Calculated properties

CuAlSTe (Cc); HSE06; volume 22.8 Å³/atom
BaIrO<sub>5</sub> (P-1); MACE-MPA-0 (machine-learned potential); volume 15.4 Å³/atom
HgAlBSnO<sub>6</sub> (R3); r2SCAN; volume 11.9 Å³/atom
Sc<sub>6</sub>GeS<sub>5</sub> (C2/m); r2SCAN; volume 18.3 Å³/atom
SrNiAl<sub>2</sub> (R-3m); PBEsol; volume 21.4 Å³/atom
BeHg<sub>4</sub>Se<sub>3</sub>Te<sub>2</sub> (Imm2); PBEsol; volume 28.4 Å³/atom
Zr<sub>3</sub>SnO<sub>8</sub> (I-42m); rigid-ion Morse (force field); volume 11.1 Å³/atom
FePt<sub>4</sub>Ni<sub>3</sub> (I4/mmm); EAM (force field); volume 12.7 Å³/atom
Ta4GaAlC2 (Amm2); PET-OMAD-S (machine-learned potential); volume 14.1 Å³/atom
Ta<sub>3</sub>NbAs<sub>4</sub>Se<sub>4</sub> (C2); r2SCAN+SOC; volume 19.0 Å³/atom
La<sub>2</sub>H<sub>5</sub> (I4<sub>1</sub>/amd); PBEsol; volume 12.2 Å³/atom
Hg<sub>2</sub>AlGa<sub>3</sub>Se<sub>4</sub>Te<sub>4</sub> (C2); PBEsol; volume 28.5 Å³/atom
Ag<sub>3</sub>AuC<sub>4</sub>N<sub>4</sub>S<sub>4</sub> (P1); r2SCAN; volume 18.4 Å³/atom
Zn<sub>2</sub>HgO<sub>3</sub> (C2/m); HSE06; volume 12.1 Å³/atom
Au2Rh2Ge2Se5S3 (Cm); PBEsol; volume 20.1 Å³/atom
Ba<sub>2</sub>ZnBi<sub>2</sub> (Cmc2<sub>1</sub>); HSE06; volume 38.5 Å³/atom; vs experimental value: Ba2ZnBi2 (Ibam): volume = 36.96 Å³/atom (200 K, diffraction)
Ti<sub>5</sub>Co<sub>4</sub>Cu (P4/mmm); PBEsol; volume 12.9 Å³/atom
Ba2Au6Tl3In3 (Pm); SevenNet-l3i5 (machine-learned potential); volume 26.9 Å³/atom
PtAgCu2 (P4/mmm); PBEsol; volume 13.6 Å³/atom
Zr2TiSnTe8 (P2/m); rVV10; volume 31.7 Å³/atom
NbAuAl (I4mm); r2SCAN+SOC; volume 16.5 Å³/atom
CdAs<sub>2</sub> (P2<sub>1</sub>/c); r2SCAN; volume 27.5 Å³/atom
Ti<sub>6</sub>C<sub>3</sub>N<sub>2</sub> (C2/m); PBEsol; volume 10.5 Å³/atom
WMo<sub>4</sub>Ni (P-1); SevenNet-l3i5 (machine-learned potential); volume 15.3 Å³/atom
Cd2GeSiP4 (I-4); LDA; volume 21.0 Å³/atom
ZnBi<sub>2</sub>F<sub>8</sub> (C2/m); r2SCAN+D3(BJ); volume 14.3 Å³/atom
AuAg4In (Cmmm); PBEsol; volume 17.4 Å³/atom
Sr<sub>2</sub>AgZn (Pm); PET-MAD-S 1.6 (machine-learned potential); volume 31.4 Å³/atom
NbV6Mo2 (C2/m); PET-MAD-S 1.6 (machine-learned potential); volume 14.5 Å³/atom
RbCdBiBr<sub>2</sub>Cl<sub>4</sub> (C2); PBEsol; volume 34.2 Å³/atom
K2Rb2CdP2 (R3m); PBEsol; volume 37.2 Å³/atom
AgBC<sub>4</sub>P<sub>2</sub>N<sub>2</sub> (Cmm2); HSE06; volume 23.0 Å³/atom